DFT results

MoWSSe₃ [P6̄m2, hexagonal]; TASK; computed maximum gap around the Fermi energy 0.697 eV; computed energy separation between the highest filled and lowest empty states 0.697 eV
wurtz-kesterite SnCoLi₂S₄; HSE06; computed maximum gap around the Fermi energy 3.021 eV; computed energy separation between the highest filled and lowest empty states 3.021 eV; largest on-site spin moment 2.592 μ_B [measured: band gap 2.42 eV (monoclinic)]
Nb₂MgS₄ [Pnnm, orthorhombic], neutral interstitial H, 28-atom cell; HSE06; computed maximum gap around the Fermi energy 0.659 eV
Al₂₁Si₂P₁₀As₉ [P1, triclinic], close pair; TPSS; computed maximum gap around the Fermi energy 0.907 eV; computed energy separation between the highest filled and lowest empty states 0.907 eV
Cd2SSe [P-4m2]; HSEsol; computed maximum gap around the Fermi energy 1.561 eV; computed energy separation between the highest filled and lowest empty states 1.561 eV
Al₉InSb₁₀ [P1, triclinic]; HSE06; computed maximum gap around the Fermi energy 1.657 eV; computed energy separation between the highest filled and lowest empty states 1.657 eV
GdKS₂ [R3̄m, rhombohedral]; r2SCAN; computed maximum gap around the Fermi energy 2.384 eV; computed energy separation between the highest filled and lowest empty states 2.384 eV [measured: GdKS2 (R-3m): optical gap 3.76 eV (at room temperature, from photoluminescence excitation spectra, on an Eu-doped single crystal)]
Al₃In₃P₅Sb [Cm, monoclinic], neutral P vacancy defect (site 4 of 5), 36-atom cell; HSE06; computed maximum gap around the Fermi energy 0.673 eV; computed energy separation between the highest filled and lowest empty states 0.000 eV
copper(I) tetracyanoborate [P4̄3m, cubic], Zn on the C site, 1 in 16; PBEsol (remark: doubtful); computed maximum gap around the Fermi energy 1.911 eV
AlGa₅NP₅ [Pm, monoclinic], Cd on the Ga site (site 4 of 5), 1 in 10; HSE06 (remark: doubtful: the k-mesh, or the interpolation on it, may be too coarse); computed maximum gap around the Fermi energy 0.591 eV
VAgRb₂Se₄ [Fddd, orthorhombic], Hf on the vanadium site, 1 in 4; r2SCAN; computed maximum gap around the Fermi energy 1.290 eV; computed energy separation between the highest filled and lowest empty states 0.000 eV
IrS2O8 [C2/m], Cl substituting for O (site 1 of 3), 1 in 24; HSE06+D3(BJ); computed maximum gap around the Fermi energy 1.946 eV; computed energy separation between the highest filled and lowest empty states 1.076 eV; total spin magnetic moment of the cell 2 μ_B; largest on-site spin moment 0.560 μ_B
HgKRbTe [F4̄3m, cubic]; HSE06; computed maximum gap around the Fermi energy 2.457 eV; computed energy separation between the highest filled and lowest empty states 2.457 eV
GaHfF₅ [C2/c, monoclinic]; PBEsol+U; computed maximum gap around the Fermi energy 4.036 eV; computed energy separation between the highest filled and lowest empty states 4.036 eV
NbSr₂N₃ [C2/c, monoclinic], P on the N site (site 3 of 4), 1 in 12; PBEsol; computed maximum gap around the Fermi energy 1.935 eV; computed energy separation between the highest filled and lowest empty states 1.935 eV
Al₂In₂As₃Sb [Amm2, orthorhombic], Zn on the Al site, 25% Zn; r2SCAN+D3(BJ); computed maximum gap around the Fermi energy 0.243 eV; computed energy separation between the highest filled and lowest empty states 0.000 eV
Sc₆TeO₁₂ [R3̄, rhombohedral], Ti on the Sc site, 1 in 12; DD-r2SCANH; computed maximum gap around the Fermi energy 2.637 eV; computed energy separation between the highest filled and lowest empty states 2.292 eV; total spin magnetic moment of the cell 1 μ_B; largest on-site spin moment 0.294 μ_B
NbCsP₂O₈ [C2/m, monoclinic], Cl on the O site (site 3 of 3), 1 in 24; PBEsol; computed maximum gap around the Fermi energy 2.818 eV; computed energy separation between the highest filled and lowest empty states 0.078 eV
Ga6Al9As2P10Sb3 [C2], middle pair; HSE06; computed maximum gap around the Fermi energy 1.464 eV; computed energy separation between the highest filled and lowest empty states 1.464 eV
PbCdK₂O₄ [P2/m, monoclinic]; HSE06 (remark: doubtful); computed maximum gap around the Fermi energy 2.142 eV
Sr3Bi2 [P-3m1], As substituting for Bi, 1 in 12; r2SCAN; computed maximum gap around the Fermi energy 0.794 eV; computed energy separation between the highest filled and lowest empty states 0.794 eV
Ga₃InSe₄ [P6₃mc, hexagonal], Cd on the Ga site (site 3 of 3), 1 in 18; HSEsol; computed maximum gap around the Fermi energy 0.868 eV; computed energy separation between the highest filled and lowest empty states 0.000 eV; largest on-site spin moment 0.120 μ_B
ZnMgO₂ [P6₃mc, hexagonal]; HSE06; computed maximum gap around the Fermi energy 3.443 eV; computed energy separation between the highest filled and lowest empty states 3.443 eV [measured: ZnMgO2 (alloy, P63mc): band gap 4.5 eV (film)]
Bi₂Au₃Na₂Rb [R3̄m, rhombohedral]; PBEsol0 (remark: doubtful); computed maximum gap around the Fermi energy 1.182 eV; computed energy separation between the highest filled and lowest empty states 1.182 eV